Formula, Space group, Case, measured, Theory, Remark, Result
NaLaC₂O₆, #26, "barium incorporated on the lanthanum sublattice, 1 of 4 replaced", -, r2SCAN, -, calculated maximum gap around the Fermi energy 4.707 eV; calculated energy gap between occupied and unoccupied states 0.000 eV
anatase (titanium(IV) oxide), -, "(101) surface, 7.0 Å thin film", "ionisation energy = 8.07 eV ((101) face, photoelectron spectroscopy)", PBEsol, -, ionisation energy 7.67 eV
Cs2PtHgBr6, I4/mmm, "(100) surface, 11.7 Å film", -, r2SCAN, -, ⟨dNN⟩ 2.730 angstrom; geometric slab thickness excluding atomic radii 11.29 angstrom; smallest interatomic separation 2.445 angstrom
Ti₄PbSn, #38, -, -, r2SCAN-L, -, N(E) within ~0.4 eV of EF 0.953 states/eV per atom
V₄Mo₅, #139, "(110) surface, 12.9 Å thin film", -, SCAN+rVV10, -, N(E) within ~0.2 eV of EF 0.750 states/eV per atom
Sc₄InGaN₂, #187, "sulfur incorporated on the nitrogen sublattice, 1 of 8 replaced", -, r2SCAN, -, N(E) within ~0.4 eV of EF 0.449 states/eV per atom
Ti3Pd5, P4/mmm, "V substituting for Pd (next to 5 Pd and 5 Ti), 1 in 20", -, PBEsol, -, substitutional energy 1.75 eV
indium monophosphide, #136, "(100) surface, 17.9 Å thin film", "InP (F-43m): ionisation energy = 5.65 eV ((100) face, cleaned and annealed surface, UV photoemission)", OFR2, -, ionisation energy 5.23 eV
Pb₄SnTe₅, #71, -, -, PBEsol, -, ΔEf -0.36 eV atom⁻¹
TiMnIrZn, #216, -, -, r2SCAN, -, a 6.124 angstrom; density 10.43 g/cm3; ⟨dNN⟩ 2.652 angstrom; smallest interatomic separation 2.652 angstrom
Sr₂Ca₂MgCdP₄, #8, -, -, r2SCAN, -, bulk modulus B 49 GPa
Ag2IrF6, P-31m, "Hg substituting for Ag, 1 in 6", -, HSE06, -, N(E) within ~0.4 eV of EF 0.153 states/eV per atom; spin polarisation near the Fermi level -100 %; net spin magnetic moment per cell 2 Bohr magnetons; maximum atom-resolved spin moment 0.410 Bohr magnetons
rock-salt titanium(III) nitride, #225, "yttrium incorporated on the titanium sublattice, 1 of 16 replaced", -, PET-MAD-S 1.6 (machine-learned potential), -, substitutional energy 1.15 eV
LiBa₂PtO₆, #225, "neutral vacant lithium site, 40-atom supercell", -, r2SCAN, -, average outward movement of the atoms coordinating the defect site 0.037 angstrom; maximum atomic displacement in the host lattice 0.037 angstrom
LuBi₂O₄I, #123, "ytterbium incorporated on the lutetium sublattice, 1 of 4 replaced", -, HSE06, 4f levels left out, calculated maximum gap around the Fermi energy 2.285 eV; calculated energy gap between occupied and unoccupied states 0.000 eV
Y₃Si, #62, "neutral vacant silicon site, 32-atom supercell", -, HSE06, -, N(E) within ~0.4 eV of EF 0.854 states/eV per atom
NaSrVF6, P312, "neutral F interstitial, 27-atom cell, from the pure elements", -, HSE06, doubtful: it includes the strain energy of another functional's geometry, E_f -0.83 eV
dinickel boride, #62, "(001) surface, 6.2 Å thin film", -, LDA, -, N(E) within ~0.2 eV of EF 0.551 states/eV per atom
Ni₂ZnAl₂, #127, -, -, HSE06, -, N(E) within ~0.4 eV of EF 0.159 states/eV per atom; Voigt–Reuss–Hill shear modulus 80.77 GPa; VRH-averaged elastic modulus E 203.3 GPa; elastic stiffness coefficient c11 245.0 GPa; elastic stiffness coefficient c12 86.80 GPa; elastic stiffness coefficient c13 98.13 GPa
Ba₈Pt₂Pd₃, #12, "neutral palladium antisite on the platinum site, 26-atom supercell", -, HISS, -, N(E) within ~0.4 eV of EF 0.451 states/eV per atom
PtPd₂Ni₅, #25, "neutral palladium antisite on the platinum site, 32-atom supercell", -, r2SCAN, -, average outward movement of the atoms coordinating the defect site 0.007 angstrom; maximum atomic displacement in the host lattice 0.046 angstrom
gallium monoarsenide, #136, -, GaAs (F-43m): volume = 22.59 Å³/atom (diffraction), PBEsol, -, average volume per atom 23.9 A^3/atom
ThOHCl, #166, -, -, r2SCAN+D3(BJ), -, ΔEf -2.62 eV atom⁻¹
MgAgSn, #216, "(110) surface, 18.2 Å thin film", -, LDA, -, work function Φ 4.49 eV